Calculated properties

Within LDA+U, orthorhombic W2CrMoO12 (space group Amm2) is found to have a volume of 13.1 Å³/atom.

Within r2SCAN+rVV10, an ultrathin sheet of trigonal WSSe (space group P-3m1) (4 layers) is found to have a calculated smallest direct gap of 1.851 eV. Measurements on WSSe (alloy, P63/mmc) find an optical gap of 1.77 eV (1 layer, micro-photoluminescence peak).

An ultrathin sheet of Sb4S3Te3 was studied in PBE+D3, where its ionization energy equals 5.27 eV.

The point defect S_{Pd}^{0} in a sheet of PdS2 (24-atom cell, S-rich) was studied in DFT-r2SCAN, where its defect formation energy equals 1.16 eV.

monoclinic In2AlGaS2Te2 (space group C2) was studied in PET-OMAD-S (machine-learned potential), where its volume equals 26.6 Å³/atom.

monoclinic SnSi4C3Ge2 (space group Cm) was studied in PET-OMat-S (machine-learned potential), where its bulk modulus equals 96 GPa.

The point defect Ga_{Al}^{0} in rhombohedral In2GaAlP4 (space group R3m) (32-atom cell, from the pure elements) was studied in AM05 (remark: doubtful: it includes the strain energy of another functional's geometry), where its defect formation energy equals 0.29 eV.

Within DFT-PBEsol, a (100) slab of tetragonal Co2HfSi2 (space group I4/mmm) (7.4 Å film) is found to have a density of states within about 0.2 eV of the Fermi level of 0.967 states/eV per atom.